DFT results

a (311)-oriented cubic Cu surface (Fm-3m, cubic) (4.3 Å thick film) was studied in GGA-PBE, where its work function Φ equals 4.00 eV. Experiment gives it a work function of 4.42 eV ((311) face).
Within r²SCAN, a (100)-oriented tetragonal La2BiO2 surface (I4/mmm, tetragonal) (8.2 Å thick film) is found to have a work function Φ of 2.83 eV.
A sheet of monoclinic ordered W0.5Mo0.5STe (Cm, monoclinic) (N = 3 layers) was studied in PBE+D3(BJ) (remark: doubtful), where its work function Φ equals 3.21 eV.
A (001) film of TiSi (roughly 10 Å in thickness, outermost Si sites occupied by V) was studied in GGA-PBEsol, where its work function Φ equals 3.67 eV.
Within GGA-PBE, a (10-10)-oriented α-MnTe surface (7.3 Å thick film) (remark: not the ground state) is found to have a work function Φ of 4.60 eV. Experimentally, MnTe (P63/mmc) has a work function of 5.14 eV (film, UPS).
Within GGA-PBEsol, a (001)-oriented bcc Fe surface (Im-3m, cubic) (8.4 Å thick film) is found to have a work function Φ of 4.04 eV. As measured, it has a work function of 4.68 eV (bcc, single crystal, (001) face).
Within r²SCAN, the (110) surface of SrZn2Ag (P4/mmm) (7.3 Å film) is found to have a work function Φ of 3.01 eV.
a (11-20)-oriented rhombohedral CuNiSeTe surface (R3m, rhombohedral) (7.3 Å thick film) was studied in GGA-PBEsol, where its work function Φ equals 4.77 eV.
The (10-10) surface of Ta2NbC3 (P-3m1) (8.2 Å film) was studied in GGA-PBEsol, where its work function Φ equals 4.27 eV.
Within GGA-PBEsol, a sheet of NbSnPtSe5S (remark: doubtful) is found to have a work function Φ of 4.66 eV.
Within GGA-PBEsol, a (110)-oriented cubic MnRh surface (Pm-3m, cubic) (6.3 Å thick film) is found to have a work function Φ of 4.71 eV.
A sheet of Bi3Se4 (R-3m) (2 layers) was studied in r2SCAN+rVV10, where its work function Φ equals 4.63 eV.
The (100) surface of CoNiB2 (Pmn21) (8.9 Å film) was studied in GGA-PBEsol, where its work function Φ equals 5.35 eV.
a (010)-oriented monoclinic Sc2In3AlN6 surface (C2/m, monoclinic) (4.8 Å thick film) was studied in GGA-PBEsol (remark: doubtful), where its work function Φ equals 3.76 eV.
Within r²SCAN, a (110) film of RuIrSi2 (roughly 15 Å in thickness, outermost Ru sites occupied by Ni) is found to have a work function Φ of 4.92 eV.
a (11-20)-oriented hexagonal WP surface (P-6m2, hexagonal) (11.2 Å thick film) was studied in GGA-PBEsol, where its work function Φ equals 4.74 eV.